Computed values

BaSrTiO$_{4}$ in I4mm | HSE | theoretical VBM–CBM gap: 3.4 eV
InGaS2 in Pmn21, (100) surface, 5.7 Å film | HSE06@PBE | theoretical VBM–CBM gap: 1.6 eV
zinc-blende SiGe in F-43m, (110) surface, 4.0 Å film, hydrogen-capped | PBE0@PBE | theoretical VBM–CBM gap: 3.6 eV [measured: Si0.5Ge0.5 (alloy, amorphous): optical gap 1.43 eV (film, hydrogenated a-Si,Ge:H, about 50 at.% Ge, magnetron sputtered, Tauc plot)]
ordered Cs$_{1.5}$Rb$_{1.5}$OBr in Fmmm | HSEsol | theoretical VBM–CBM gap: 1.3 eV
delafossite CuGaO$_{2}$ in R-3m, (11-20) slab, film 8.9 angstroms in thickness | B3LYP+D3(BJ) | theoretical VBM–CBM gap: 2.5 eV [measured: bulk CuGaO2 (R-3m): band gap 2.55 eV (powder, optical absorption)]
SrF$_{2}$, (111)-oriented slab, approximately 10 Å thick, with H on the outermost F sites | HSE | theoretical VBM–CBM gap: 5.4 eV
AgCuCl$_{2}$ in P3m1, (11-20) slab, film 5.9 angstroms in thickness | HSEsol | theoretical VBM–CBM gap: 3.1 eV
ordered Sr$_{0.5}$Ca$_{1.5}$ZnN$_{2}$ in Amm2 | HSE06@PBE | theoretical VBM–CBM gap: 1.8 eV
Li3Sb in Fm-3m, (110) surface, 4.6 Å film | HSE06@PBE | theoretical VBM–CBM gap: 1.0 eV [measured: bulk Li3Sb (β, Fm-3m): band gap 1.25 eV]
HfNi, (010)-oriented slab, approximately 15 Å thick, with Ti on the outermost Hf sites | GGA-PBEsol | theoretical VBM–CBM gap: 0.0 eV
Li$_{2}$GeO$_{3}$ in Cmc2$_{1}$, (110) slab, film 14.3 angstroms in thickness | HSE06@PBE | theoretical VBM–CBM gap: 5.2 eV [measured: bulk Li2GeO3 (Cmc21): optical gap 6.0 eV]
PbSnS$_{2}$ in R-3m, (10-10) slab, film 7.3 angstroms in thickness | HSE | theoretical VBM–CBM gap: 1.3 eV [measured: bulk PbSnS2 (Pnma): optical gap 1.05 eV]
InTe in P6$_{3}$/mmc | HSE | theoretical VBM–CBM gap: 0.8 eV [measured: InTe (P63/mmc): band gap 2.1 eV (film, 1 layer, scanning tunnelling spectroscopy)]
Sn$_{2}$GeTe$_{4}$Se$_{2}$, two-dimensional crystal | r²SCAN | theoretical VBM–CBM gap: 0.0 eV
monoclinic GaAlO$_{3}$ in C2/m, (100) slab, film 17.7 angstroms in thickness | PBE+D3 | theoretical VBM–CBM gap: 3.3 eV [measured: GaAlO3 (alloy, R-3c): band gap 6.45 eV (film, XPS energy-loss onset)]
alpha-LiAlO$_{2}$ in R-3m, (11-20) slab, film 8.4 angstroms in thickness | PBE0@PBE | theoretical VBM–CBM gap: 5.9 eV
rhombohedral BiAlO$_{3}$ | AM05 | theoretical VBM–CBM gap: 2.9 eV
YSc$_{2}$InN$_{4}$ in C2/m, (010) slab, film 4.9 angstroms in thickness | GGA-PBEsol | theoretical VBM–CBM gap: 0.0 eV
GeAsSe in Pnna, two-dimensional crystal, 2-layer | PBEsol+D3(BJ) | theoretical VBM–CBM gap: 1.6 eV
ordered Nb$_{0.8}$Ta$_{0.2}$C in Amm2 | r²SCAN | theoretical VBM–CBM gap: 0.0 eV
Zn$_{5}$CdS$_{6}$ in P31m | PBE0 | theoretical VBM–CBM gap: 3.7 eV
CuAu-ordered AlGaAs2 in P-4m2 | HSE | theoretical VBM–CBM gap: 1.9 eV
GaSe, two-dimensional crystal | HSE | theoretical VBM–CBM gap: 3.1 eV
θ-Al$_{2}$O$_{3}$ | GGA-PBE | theoretical VBM–CBM gap: 4.5 eV [measured: band gap 7.4 eV (θ)]